Computed values

Q: What does PET-OMat-S (machine-learned potential) give for HfSc5Ru4Ga2 (I4/mmm)?
A: The average volume per atom is 17.4 Å^3/atom.

Q: What does r2SCAN+SOC give for Sr2IrPtC2 (Pmmm)?
A: The average volume per atom is 19.9 Å^3/atom.

Q: What does r²SCAN give for CsAuMgTe2 (Cmme)?
A: The average volume per atom is 36.4 Å^3/atom.

Q: What does r2SCAN+rVV10 give for CsHO (Cmc2_1)?
A: The average volume per atom is 17.8 Å^3/atom.

Q: What does LDA give for Ca2WSeO8 (I-4)?
A: The average volume per atom is 11.9 Å^3/atom.

Task: estimate the r²SCAN result for SrCuIn2Ge (I4mm).
Answer: average volume per atom 22.9 Å^3/atom

Task: estimate the HSE06 result for beta-MoGe2 (-3.6% axial strain in the [100] direction).
Answer: average volume per atom 14.5 Å^3/atom
As measured, unstrained MoGe2 (Pnma) has a volume of 15.65 Å³/atom (diffraction).

Task: estimate the PET-OMat-S (machine-learned potential) result for MnCo2Ge (Fm-3m) (at 10 GPa).
Answer: average volume per atom 11.3 Å^3/atom

Q: What does LDA give for SrAl2C2 (P-3m1)?
A: The average volume per atom is 13.6 Å^3/atom.

Task: estimate the r²SCAN result for GaAlN2 (Cm).
Answer: average volume per atom 10.9 Å^3/atom

Task: estimate the PBEsol result for Mg3La3AlGa2Si3 (C2).
Answer: average volume per atom 22.9 Å^3/atom

Q: What does MS0 give for α-BeO?
A: The average volume per atom is 6.8 Å^3/atom.
In the lab, it shows a volume of 6.90 Å³/atom (diffraction).

Task: estimate the r²SCAN result for YLuV2Se8 (I-4) (ε_biax = -0.75% in the (001) plane).
Answer: average volume per atom 24.6 Å^3/atom

Task: estimate the HSE06 result for V3Pt5 (Amm2).
Answer: average volume per atom 14.2 Å^3/atom

Task: estimate the PET-OMAD-S (machine-learned potential) result for Sn2Si3C4Ge (R3m) (at 6 GPa).
Answer: average volume per atom 13.8 Å^3/atom

Task: estimate the r²SCAN result for Sr2MgSe3 (Immm).
Answer: average volume per atom 27.5 Å^3/atom

Task: estimate the PBEsol result for SrPdAuSi2 (I-4m2).
Answer: average volume per atom 18.7 Å^3/atom

Q: What does PBEsol+D3(BJ) give for SeS3 (P1)?
A: The average volume per atom is 22.5 Å^3/atom.

Q: What does PBEsol give for Ag3Al (I4/mmm)?
A: The average volume per atom is 16.2 Å^3/atom.

Q: What does r²SCAN give for Ca4AlGa3O10 (Fmm2)?
A: The average volume per atom is 12.1 Å^3/atom.

Q: What does BLYP give for CdCN2 (R-3m) (+0.75% uniaxial strain along [11-20])?
A: The average volume per atom is 14.3 Å^3/atom.
In the lab, unstrained CdCN2 (R-3m) shows a volume of 13.10 Å³/atom (diffraction).

Task: estimate the r2SCAN+SOC result for CaPdZnGa (R3m).
Answer: average volume per atom 20.7 Å^3/atom

Task: estimate the PET-OMAD-S+D3(BJ) (machine-learned potential) result for RbLiZnS2 (I-4m2).
Answer: average volume per atom 19.6 Å^3/atom

Q: What does MACE-MPA-0 (machine-learned potential) give for Pd3Au (I4/mmm)?
A: The average volume per atom is 16.2 Å^3/atom.